Computed values

In7AlP4As4 in #35, neutral P_As (next to 4 In), 32 atoms per supercell by r2SCAN+D3(BJ)-ATM => calculated maximum bandgap in the neighbourhood of the Fermi energy 0.890 eV, calculated energy gap between occupied and unoccupied states 0.890 eV
TiMn2 in Fd-3m by DFT (PBEsol) => density of states within about 0.4 eV of the Fermi energy 1.282 states/eV per atom, spin polarization around the Fermi energy 12.01 %, largest local spin magnetic moment μ_spin 0.505 Bohr magnetons
AgCu2PSe4 in #121, (100) surface plane, film thickness 5.7 Å by r2SCAN meta-GGA => average nearest-neighbor distance ⟨dNN⟩ 2.281 Å, z_max − z_min of the slab's atomic positions 5.624 Å, minimum nearest-neighbour distance 2.166 Å
Nb3W2Mo4 in #164, (10-10) surface plane, film thickness 3.9 Å by HSE06 hybrid DFT => calculated band gap 0.00 eV
In2Ga3N3As2 in #8, (010) surface plane, film thickness 7.2 Å by DFT (PBEsol) => γ_surf 0.66 J/m^2
ordered Sn0.75Ge0.25Se in #31 by optB88-vdW => calculated maximum bandgap in the neighbourhood of the Fermi energy 0.530 eV, calculated energy gap between occupied and unoccupied states 0.530 eV
AlB2PAs2 in #44 by PET-OMat-S+D3(BJ) (machine-learned potential) => lowest q = 0 optical phonon frequency ν_opt (minus sign if imaginary) 161.8 1/cm
TaCr2 in Fd-3m, Mo substituting for Ta, 1 in 8 by DFT-LDA => density of states within about 0.4 eV of the Fermi energy 1.156 states/eV per atom
K2PdS2, (100) film, thickness: approx. 9 Å by optPBE-vdW => work function φ 2.99 eV
Cu2ZnSnS4 (CZTS) in #121, Nb_Zn, 1 in every 4 substituted by r2SCAN+D3(BJ) => calculated energy gap between occupied and unoccupied states 0.000 eV
ordered Mg0.4Cd0.6Te in #8 by r2SCAN meta-GGA => unit-cell parameter a 15.30 Å, cell parameter along the b axis 4.618 Å, unit-cell parameter c 11.28 Å
Cu3Si (tricopper silicide) in #59, Ni_Cu (site 1 of 2), 1 in every 24 substituted by vdW-DF2 (remark: doubtful: it includes the strain energy of another functional's geometry) => substitution energy E_sub -0.51 eV
NbAgIn2 in #123, Li_Ag, 1 in every 8 substituted by DFT (PBEsol) => substitution energy E_sub -0.30 eV
B2 PdCu in #221, Au_Pd, 1 in every 16 substituted by r2SCAN+SOC (remark: doubtful) => density of states within about 0.4 eV of the Fermi energy 0.725 states/eV per atom
Mg5Sb in Cmmm, (100) surface, 4.4 Å film by HSE06 hybrid DFT => work function φ 3.92 eV
Sr2Au3Bi in #69, neutral V_Au (site 2 of 2), 36 atoms per supercell by HSE06 hybrid DFT => density of states within about 0.4 eV of the Fermi energy 0.228 states/eV per atom
Ta10W in #12, (001) surface plane, film thickness 18.5 Å by r2SCAN meta-GGA => density of states within about 0.2 eV of the Fermi energy 1.191 states/eV per atom
Pd12CuSn3 in #123, Bi_Sn (site 1 of 2), 1 in every 6 substituted by r2SCAN+SOC (remark: doubtful: it includes the strain energy of another functional's geometry) => substitution energy E_sub 1.19 eV
Hf6Ta4Ga5Ge in #12, close dopant pair by HSE06 hybrid DFT => density of states within about 0.4 eV of the Fermi energy 0.295 states/eV per atom
HfNb5C3N3 in #156, neutral V_C (site 3 of 3), pure-element reservoirs, 48-atom supercell by SevenNet-0 (machine-learned potential) => ΔEf 0.49 eV
ThPo2Br2 in C2/m, (001) surface, 6.7 Å film by DFT (PBEsol) => electron affinity 4.25 eV
CoB (cobalt monoboride) in #63 by HSE06 hybrid DFT => mean atomic volume 7.5 Å³ per atom [observed: CoB (Pnma): volume 7.86 Å³/atom (diffraction)]
Ba5As2 in #15, (001) surface plane, film thickness 8.6 Å by DFT (PBEsol) => γ_surf 0.47 J/m^2
MgScAu4Al2 in #166, neutral V_Mg, pure-element reservoirs, 32-atom supercell by HSE06 hybrid DFT (remark: doubtful: it includes the strain energy of another functional's geometry) => ΔEf 1.10 eV
ordered Sn0.125Ge0.25Si0.625 in #1, P_Si (site 4 of 5), 1 in every 30 substituted by HSE06 hybrid DFT => calculated maximum bandgap in the neighbourhood of the Fermi energy 0.661 eV, calculated energy gap between occupied and unoccupied states 0.000 eV
CsCuF3 in I4/mcm, neutral Cu vacancy, 30-atom cell, from the pure elements by HSE06 hybrid DFT (remark: doubtful: it includes the strain energy of another functional's geometry) => ΔEf 1.82 eV
Ag3Cu2 in I4/mmm, Ni substituting for Cu, 1 in 10 by r2SCAN meta-GGA => density of states within about 0.4 eV of the Fermi energy 0.294 states/eV per atom
Th2N2Se in #164, (11-20) surface plane, film thickness 6.0 Å by HSE06 hybrid DFT => ionization energy 4.35 eV
RuO3 (ruthenium trioxide) in #182, (11-20) surface plane, film thickness 4.7 Å by DFT (PBEsol) => γ_surf 0.77 J/m^2
Ag2GeTe3 in Cc, Ga substituting for Ge, 1 in 6 by MS-B86bl (remark: doubtful: it includes the strain energy of another functional's geometry) => substitution energy E_sub -0.66 eV
ordered AlP0.5As0.5, (110) film, thickness: approx. 8 Å by SCAN+rVV10 => calculated lowest direct bandgap 1.797 eV
Mo2SSe3 in Pm by r2SCAN-L (remark: doubtful: it includes the strain energy of another functional's geometry) => ΔHf -0.67 eV atom⁻¹